Calculated properties

When molybdenum phosphide (MoP) (#38) (+2% biaxial strain in the (10-10) plane) is calculated with MS2, the density of states within about 0.4 eV of the Fermi level is 0.392 states/eV per atom.

We ran PBE on the (11-20) facet of Ti-Al compound TiAl4 (#166) (5.9 Å thick film) (remark: doubtful) and found that its density of states within about 0.2 eV of the Fermi level is 0.712 states/eV per atom.

We ran LDA on the (010) facet of Fe-Co-Pd-Ni compound Fe3CoPdNi (#38) (3.6 Å thick film) and found that its surface energy is 2.70 J/m2.

We ran PBE on a Cd_{In} center in indium aluminum nitride (InAl2N3) (#4) (site fraction 1/4) and found that its lattice constant a is 3.226 Å, its lattice constant b is 5.282 Å, its lattice constant c is 8.811 Å, its mean distance from the doped site to its 4 nearest neighbours is 2.230 Å and its change in volume per atom is 0.309 %.

When a neutral V_{O} center (site 2 of 12) in Li4Nb3Mn3Te2O16 (#8) (periodic cell with 28 atoms) is calculated with PBEsol (remark: not the ground state; doubtful: the moment doesn't fit the electron count, so bands are partly filled on this k-mesh), the calculated gap between filled and empty levels is 0.000 eV.

We ran PBE+D3(BJ) on a sheet of TiSSe (P3m1) (2 layers) (remark: doubtful) and found that its work function is 5.52 eV.

We ran PBEsol on a Mg_{Ag} center in Ag-Al compound AgAl6 (#12) (site fraction 1/4) (remark: doubtful) and found that its density of states within about 0.4 eV of the Fermi level is 0.381 states/eV per atom.

We ran r2SCAN on V substituting for Ta in TaW2Si6 (C2/m) (1 in 5) and found that its lattice constant a is 8.517 Å, its lattice constant b is 3.220 Å, its lattice constant c is 9.666 Å, its mean distance from the doped site to its 10 nearest neighbours is 2.595 Å and its change in volume per atom is -0.849 %.

When nickel cadmium antimonide (NiCdSb4) (#14) is calculated with PBE, the mean distance from Ni to its 6 nearest neighbours is 2.604 Å.

When indium aluminum sulfide (InAlS3) (#161) is calculated with PBEsol, the mean electron mass is 0.13 m_e.

We ran PBEsol on a neutral Zn-on-Al antisite in Sc2ZnAl (Fm-3m) (32-atom cell) and found that its density of states within about 0.4 eV of the Fermi level is 0.661 states/eV per atom.

When a 2D sheet of Sb2OTe2 (#12) (1 ML) is calculated with PBE+D3, the hole mass (harmonic mean over directions) is 0.508 m_e.

When Ga4Al2P3As3 (#8) is calculated with PBE, the energy of formation is -0.43 eV/atom.

When the (11-20) facet of ordered Sn0.5Si0.5C (#160) (10.0 Å thick film) is calculated with PBEsol, the electron affinity is 4.66 eV.

When an As_{Si} center (next to 1 C) in CSi3 (#156) (site fraction 1/27) is calculated with PBEsol, the density of states within about 0.4 eV of the Fermi level is 0.250 states/eV per atom.

In the lab, WS2 (P63/mmc) shows a volume of 17.68 Å³/atom (diffraction). When 2H-WS2 (#194) is calculated with rev-vdW-DF2, the volume is 18.0 Å³/atom.

When the (10-10) facet of wurtzite InSb (#186) (7.9 Å thick film) is calculated with SevenNet-l3i5+D3(BJ) (machine-learned potential), the surface energy is 0.43 J/m2.

We ran PBEsol on an Al_{Si} center in β-Si3N4 (site fraction 1/12) and found that its substitution energy is 1.52 eV.

We ran PBE on vanadium at the Te position in CsLiTeO4 (#82) (site fraction 1/4) and found that its net spin moment of the cell is 1.001 μB and its largest spin moment on one atom is 0.219 μB.

We ran PBE on tungsten tantalum sulfide (WTaS4) (#187) and found that its density of states within about 0.4 eV of the Fermi level is 0.334 states/eV per atom.

We ran LAK on an As_{Ge} center in ordered PtGe0.5Si0.5 (#11) (25% As-doped) and found that its density of states within about 0.4 eV of the Fermi level is 0.297 states/eV per atom.

We ran GFN1-xTB (tight binding) on Al2GaPAs2 (P1) and found that its longitudinal speed of sound in a polycrystal is 5.309 km/s, its transverse speed of sound in a polycrystal is 2.849 km/s and its elastic Debye temperature is 337.8 K.

We ran PBEsol on a neutral V_{Sb} center (site 5 of 6) in gallium aluminum antimonide (GaAl5Sb6) (#6) (periodic cell with 24 atoms) and found that its mean outward shift of the defect site's first shell of neighbours is -0.243 Å and its largest shift of a host atom is 0.776 Å.

When bcc Cr is calculated with PBEsol, the density of states within about 0.2 eV of the Fermi level is 0.687 states/eV per atom and the mean Fermi velocity is 5.375 10⁵ m/s.

We ran PBE on a neutral Sb_{Ga} center (next to 2 As and 2 Sb) in Ga3As2Sb (#8) (periodic cell with 30 atoms) and found that its net spin moment of the cell is 0.076 μB and its largest spin moment on one atom is 0.009 μB.

When a neutral V_{Se} center in 1T-PtSe2 (Pt-rich limit, 27-atom supercell) is calculated with PBE+D3(BJ), the defect formation energy is 1.76 eV.

In experiments on bulk GaP (F-43m), the smallest direct gap is 2.9 eV (300 K). We ran HSE06@PBE on the (110) facet of zinc blende GaP (#216) (13.5 Å thick film) and found that its calculated smallest direct gap is 2.420 eV.

When the (100) facet of TiGeSi (#43) (4.9 Å thick film) is calculated with LDA (remark: doubtful: it includes the strain energy of another functional's geometry), the surface energy is 1.45 J/m2.

We ran HSE06@PBE on the (111) facet of diamond cubic Si (#227) (H-terminated 9.4 Å slab) and found that its electron affinity is 3.41 eV.

We ran PBE on the (0001) facet of hcp Zn (#194) (12.4 Å thick film) and found that its mean distance to the nearest neighbour is 2.633 Å, its distance between the film's outermost nuclei is 10.17 Å and its shortest distance between two atoms is 2.633 Å.

We ran PBE on cobalt platinum silicide (CoPtSi2) (#26) and found that its bulk modulus is 187 GPa.

When Sb substituting for Pb in a sheet of PbSn3O4 (1 in 4) is calculated with revPBE+D3 (remark: doubtful: it includes the strain energy of another functional's geometry), the substitution energy is 2.05 eV.